First-principles data

With BEEF-vdW, we obtain for MgZr2Al (P4/mmm) (remark: without LO-TO splitting) a highest zone-center phonon of 312 cm⁻¹.
Calculations on Mn2 O6 Zr1 (P-31m, no. 162) (at p = 10 GPa) with r2SCAN+rVV10 (remark: not the ground state) yield a largest spin moment on one atom of 2.568 μB.
With DFT-PBEsol, we obtain for Al1 Ga5 N6 (R3, no. 146) an electron effective mass of 0.20 electron masses.
With PET-OMAD-S (machine-learned potential), we obtain for Ru6 Ta1 W1 (P4/mmm, no. 123) an elastic constant C44 of 186.2 GPa, a Poisson's ratio (Hill average) of 0.290, a longitudinal speed of sound in a polycrystal of 5.852 km/s, a transverse speed of sound in a polycrystal of 3.182 km/s and an elastic Debye temperature of 437.6 K.
Calculations on Be2 Mg2 O1 Te3 (P-4m2, no. 115) with DFT-HSE06 yield a lowest optical phonon at the zone centre (negative if imaginary) of -542.0 cm⁻¹.
With DFT-PBEsol, we obtain for Ag1 Au1 Sn1 (R-3m, no. 166) a formation energy of -0.07 eV per atom.
Experimentally, unstrained SnS (Pnma) has a volume of 24.19 Å³/atom (diffraction). With DFT-PBEsol, we obtain for alpha-SnS (Pnma) (-2.4% biaxial strain in the (010) plane) (remark: doubtful: it relaxed to a cell whose proportions differ from the given one's by over 8%) a volume of 22.7 Å³ per atom.
With AM05, we obtain for Ge1 K2 Mg1 Se4 (I-42m, no. 121) (under biaxial strain of +3.6% in the (110) plane) a calculated smallest direct gap of 1.964 eV.